Simulation summary

Within PBEsol, Ba2TiSnO6 (P4/mmm, no. 123) ((001)-plane biaxial strain: +1%, cell clamped out of plane) is found to have an E(ε) − E(0) of 2.838 meV per atom and an average in-plane stress (tensile positive) of 3.658 GPa.

Within SevenNet-l3i5 (machine-learned potential), NaO3F (P213, no. 198) (remark: without LO-TO splitting) is found to have a top zone-centre optical mode of 1044 1/cm.

h-BN (P63/mmc) (-0.8% uniaxial strain along [1-100]) was studied in HSE06@PBE (remark: doubtful: the k-points may have missed a band edge, or a crossing of bands), where its theoretical bandgap energy equals 4.80 eV. As measured, unstrained BN (hexagonal, P63/mmc) has a band gap of 6.0 eV (direct).

Within PBE, AgBr (Fm-3m, no. 225) (using the AgCl cell parameters) (remark: without LO-TO splitting) is found to have a top zone-centre optical mode of 112 1/cm. Measurements on unstrained AgBr (Fm-3m) find a highest zone-centre phonon of 79 cm⁻¹ (290 K, far-infrared reflection).

Within LDA, HfNbTi2Si4 (Pmmm, no. 47) is found to have an electronic density of states near the Fermi level (within about 0.2 eV) of 0.584 states/eV per atom.

Within r2SCAN, chalcopyrite MgSiN2 (I-42d, no. 122) (-3.6% (001) biaxial strain) is found to have a volume of 10.3 Å³/atom.

HfSn3O8 (Pmmm, no. 47) ((010)-plane biaxial strain: +4.5%, cell clamped out of plane) was studied in PET-OMat-S (machine-learned potential), where its E(ε) − E(0) equals 70.18 meV per atom and its average in-plane stress (tensile positive) equals 17.57 GPa.

Within GFN1-xTB (tight binding), Mo4S5Se3 (P3m1) (+1.2% biaxial strain in the (0001) plane) (remark: doubtful: it relaxed to a cell whose proportions differ from the given one's by over 8%) is found to have an E(ε) − E(0) of 2.889 meV per atom and an average in-plane stress (tensile positive) of 2.020 GPa.

Within r2SCAN, a free-standing 2D crystal of C is found to have a work function Φ of 4.26 eV.

AgAuCd2Bi2 (R3m, no. 160) was studied in PBE, where its volume equals 26.5 Å³/atom.

SrPbRu2O6 (I-42m, no. 121) was studied in PBEsol, where its formation energy from the elements equals -1.46 eV atom⁻¹.

Pb2Hg6SeSTe6 (R3m, no. 160) was studied in PET-OMat-S (machine-learned potential), where its volume equals 37.1 Å³/atom.

Within PBEsol, Hf4AlN3 (P63/mmc, no. 194) (using the Ti4AlN3 cell parameters) is found to have an electronic density of states near the Fermi level (within about 0.4 eV) of 0.193 states/eV per atom.

WN (P63/mmc, no. 194) was studied in PET-OMat-S (machine-learned potential), where its volume equals 10.2 Å³/atom. In experiments on WN (P-6m2), the volume is 10.23 Å³/atom (diffraction).

Within PET-OMat-S (machine-learned potential), low cristobalite (SiO2) (uniaxial strain ∥ [110]: -1%) is found to have a volume of 15.1 Å³/atom. As measured, unstrained SiO2 (P41212) has a volume of 14.35 Å³/atom (diffraction).

Within r2SCAN, brownmillerite Sr2In2O5 (Ima2, no. 46) (uniaxial strain ∥ [100]: +1.6%) is found to have an average electron effective mass of 0.32 m_e.

Within revTPSS, HfGeTiSiO8 (I-4m2, no. 119) (at p = 10 GPa) is found to have a theoretical bandgap energy of 1.69 eV.

Within PBEsol, SnGe2Si3N8 (Pm, no. 6) (+2.4% (001) biaxial strain) is found to have a volume of 12.3 Å³/atom.

InB2P2As (I-4m2, no. 119) was studied in PBEsol, where its volume equals 16.1 Å³/atom.

SiGe (P3m1, no. 156) was studied in HSE06, where its theoretical minimum direct band gap equals 1.648 eV.

Within revPBE, GeHf5N8 (I-4, no. 82) is found to have a formation energy from the elements of -1.28 eV atom⁻¹.

W (I4/mmm, no. 139) was studied in PBE, where its volume equals 16.5 Å³/atom. When W (Im-3m) is measured, the volume is 15.85 Å³/atom (298 K, diffraction).

Within PBEsol, spinel CuCr2Se4 is found to have an electronic density of states near the Fermi level (within about 0.4 eV) of 0.345 states/eV per atom, a spin polarization around the Fermi energy of 67.04 % and a largest single-site spin moment (m_max) of 2.758 Bohr magnetons. Measurements on it find an ordered moment of 2.81 μB (for Cr, neutron diffraction).

Within MACE-MPA-0 (machine-learned potential), HfSnS4 (Cm) is found to have a volume of 25.7 Å³/atom.

InGaSb2 (P3m1) (-3% biaxial strain in the (10-10) plane) was studied in PET-MAD-S 1.6 (machine-learned potential), where its E(ε) − E(0) equals 16.66 meV per atom and its average in-plane stress (tensile positive) equals -2.891 GPa.

PbZn4SeTe4 (R3m, no. 160) was studied in PBEsol, where its theoretical minimum direct band gap equals 0.619 eV.

InSe (R3m, no. 160) was studied in PBE+D3 (remark: without LO-TO splitting), where its top zone-centre optical mode equals 220 1/cm. In the lab, it shows a highest zone-centre phonon of 227 cm⁻¹ (gamma (layered), Raman).

Within PBEsol, Ba8As4OH2 (I4/mmm) (+0.5% uniaxial strain along [001]) is found to have a lattice constant a of 5.006 Å, a c lattice constant of 35.68 Å, a mass per unit volume of 5.260 g cm⁻³, an average distance from each atom to its closest neighbor of 2.807 Å, a shortest Ba–neighbor distance in the first coordination shell of 2.503 Å and a longest Ba–neighbour distance in the first coordination sphere of 3.972 Å.

Within PBEsol+D3(BJ), Ga2AlSb3 (P3m1, no. 156) is found to have a shear modulus (VRH average) of 31.64 GPa, a polycrystalline Young's modulus (Hill) of 80.10 GPa, a C11 of 104.8 GPa, a C12 of 36.30 GPa and a C13 of 29.83 GPa.

Ba2ZrPbO6 (Fm-3m, no. 225) (+2% (111) biaxial strain) was studied in PBEsol, where its static εr equals 68.2.

ZrTa2C3 (C2/c) was studied in vdW-DF-cx, where its formation energy from the elements equals -0.87 eV atom⁻¹.

InGaAl2O6 (R3, no. 146) (R3 site ordering, fraction of unlike pairs = 75%) was studied in PBEsol, where its total energy with respect to the R3 configuration with 25% unlike-atom pairs equals 15.43 meV per atom.